formula  space group  case  experiment  method  remark  result
Ti3Mo3Co7  R3m  -1.5% biaxial strain in the (11-20) plane  -  PET-OMAD-S (machine-learned potential)  -  average volume per atom 12 A^3/atom
AlIn₄GaTe₃Se₃  -  two-dimensional (2D) nanosheet, under an in-plane biaxial strain of -0.75%  -  GGA-PBEsol  doubtful  EA 3.8 eV
β-Si3N4  P63/m  +0.8% biaxial strain in the (11-20) plane  unstrained Si3N4 (P63/m): highest zone-centre phonon 1047 cm⁻¹ (Raman)  GGA-PBEsol  without LO-TO splitting  highest phonon wavenumber at q = 0 (without LO–TO splitting) 1027 cm-1
tetragonal Li₂PbSrH₆  P4/mmm, tetragonal  -  -  GGA-PBE  -  CBM effective mass 0.30 m_0
orthorhombic SbGaS₂Te  Imm2, orthorhombic  -  -  r²SCAN  -  formation energy per atom -0.2 eV per atom
orthorhombic Fe₃CoPdNi₇  Pmm2, orthorhombic  -  -  EAM (force field)  -  average volume per atom 12 A^3/atom
tetragonal ordered KTa₀.₅Nb₀.₅O₃  P4/mmm, tetragonal  +1% (110) biaxial strain, out-of-plane dimension fixed  -  GGA-PBEsol  -  calculated direct gap Eg,dir 1.890 eV
monoclinic EuPt₂B₂  C2/c, monoclinic  -  -  PBE+U  -  average volume per atom 16 A^3/atom
trigonal ordered In₀.₅Ga₀.₅P₀.₅As₀.₅  P3m1, trigonal  -  -  PW91  without LO-TO splitting  highest phonon wavenumber at q = 0 (without LO–TO splitting) 309 cm-1
rhombohedral ordered GeHf₀.₅Zr₀.₅O₃  R3m, rhombohedral  external pressure of 6 GPa  -  rev-vdW-DF2  -  CBM effective mass 0.67 m_0
BiSbSeTe2  R3m  -  -  PET-MAD-S 1.6+D3(BJ) (machine-learned potential)  without LO-TO splitting  highest phonon wavenumber at q = 0 (without LO–TO splitting) 176 cm-1
Bi₂Te₃  -  two-dimensional (2D) nanosheet, under an in-plane biaxial strain of +0.75%  -  DFT-LDA  without LO-TO splitting  highest phonon wavenumber at q = 0 (without LO–TO splitting) 150 cm-1
FeCl2  -  sheet, on the lattice of FeBr2  -  r²SCAN  -  electronic DOS in a window of about ±0.2 eV centered on the Fermi energy 1.042 states/eV per atom; spin polarization ratio near the Fermi energy -100 %; maximum local spin moment 3.637 μB
cubic ordered ZnTe₀.₇₅S₀.₂₅  P-43m, cubic  -2.4% (001) biaxial strain  -  GGA-PBE  doubtful  CBM effective mass 0.25 m_0
ordered HfS₁.₅Se₀.₅  -  two-dimensional (2D) nanosheet, +3% in-plane uniaxial strain perpendicular to the shortest lattice vector, other dimensions fixed  -  HSE06@PBE  -  calculated bandgap energy 1.9 eV
rhombohedral Cs₂LiScCl₆  R-3m, rhombohedral  +2.4% (10-10) biaxial strain  unstrained Cs2LiScCl6 (12L, R-3m): a = 7.3, c = 36.01 Å (powder X-ray diffraction)  GGA-PBEsol  -  lattice constant a 7.173 Å; lattice constant c 36.42 Å; calculated density 3.196 g/cm^3; mean nearest-neighbour (NN) spacing 2.704 Å; distance from scandium to the closest atom in its first coordination shell 2.472 Å; maximum distance from Sc to its first-shell neighbors 2.489 Å
Sb3NTe3  P-62m  -  -  GGA-PBEsol  -  calculated density 6.269 g/cm^3; mean nearest-neighbour (NN) spacing 2.506 Å; lattice constant a 7.652 Å; lattice constant c 3.980 Å; average distance from the Sb site to its first coordination shell 2.029 Å
rhombohedral Hf₄TaC₅  R-3m, rhombohedral  -  -  PET-OMAD-S (machine-learned potential)  -  single-crystal elastic constant C44 200.1 GPa; Poisson's ratio from the Hill-averaged bulk and shear moduli 0.218; longitudinal wave speed cL in a polycrystal 5.960 km s⁻¹; transverse sound velocity vt of the polycrystalline aggregate 3.580 km s⁻¹; θD^el 515.9 K
monoclinic Au₂BiSbS₄  Cc, monoclinic  uniaxial ε_[001] = +1.5%, ε⊥ = 0  -  GGA-PBE  -  harmonic mean of the directional hole effective masses 0.644 m_0; energy relative to the unstrained structure 0.289 meV per atom; σ (uniaxial, tension positive) 0.186 GPa
WZ InAs  -  -  InAs (wurtzite, P63mc): band gap 0.44 eV (nanostructure, 300 K, polarized photocurrent spectroscopy)  LAK  -  calculated bandgap energy 0.3 eV
TaW6  Fmmm  -  -  EAM (force field)  without LO-TO splitting  highest phonon wavenumber at q = 0 (without LO–TO splitting) 231 cm-1
monoclinic GaAl₂N₂As  Cm, monoclinic  -  -  GGA-PBEsol  -  electronic DOS in a window of about ±0.4 eV centered on the Fermi energy 0.091 states/eV per atom
rhombohedral Cd₆Se₅Te  R3, rhombohedral  -  -  PET-OMAD-S (machine-learned potential)  -  min. optical phonon freq. at Γ (imag. as negative) 30.86 cm-1
monoclinic Ru₂SnSeS₂  Pc, monoclinic  +1% (010) biaxial strain  -  SevenNet-0+D3(BJ) (machine-learned potential)  -  energy relative to the unstrained structure 1.162 meV per atom; mean in-plane normal stress in the tension-positive convention 1.065 GPa
orthorhombic PbAl₂HfO₆  Imm2, orthorhombic  -  -  DFT-LDA  -  formation energy per atom -3.2 eV per atom
monoclinic Ti₃MoSi₄  Pm, monoclinic  uniaxial ε_[010] = +3%, ε⊥ = 0  -  GGA-PBE  -  mean nearest-neighbour (NN) spacing 2.503 Å; distance from molybdenum to the closest atom in its first coordination shell 2.556 Å; maximum distance from Mo to its first-shell neighbors 2.701 Å
GeSc2Se2Te2  -  sheet, +0.5% biaxial strain in its plane  -  DFT-LDA  -  calculated bandgap energy 0.0 eV
Cu3Sn  P-6m2  -  Cu3Sn (orthorhombic Cu3Ti type, Pmmn): formation enthalpy -32.8 kJ/mol  r²SCAN  doubtful: it includes the strain energy of another functional's geometry  formation energy per atom 0.4 eV per atom
Ge3Si3N8  C2  -  -  r²SCAN  -  average volume per atom 10 A^3/atom
cubic YHF  F-43m, cubic  external pressure of 12 GPa  -  GGA-PBE  -  lattice constant a 5.233 Å; calculated density 5.048 g/cm^3; mean nearest-neighbour (NN) spacing 2.266 Å; ⟨dNN⟩ (Y site, 8-fold coordination) 2.266 Å
trigonal ordered Hf₀.₅Zr₀.₅S₁.₅Se₀.₅  P3m1, trigonal  +2% uniaxial strain parallel to [0001]  -  DFT-LDA  -  calculated bandgap energy 0.3 eV
tetragonal ordered Sr₀.₅Ca₀.₅SnO₃  I-42m, tetragonal  -  -  r²SCAN  doubtful  harmonic mean of the directional hole effective masses 1.612 m_0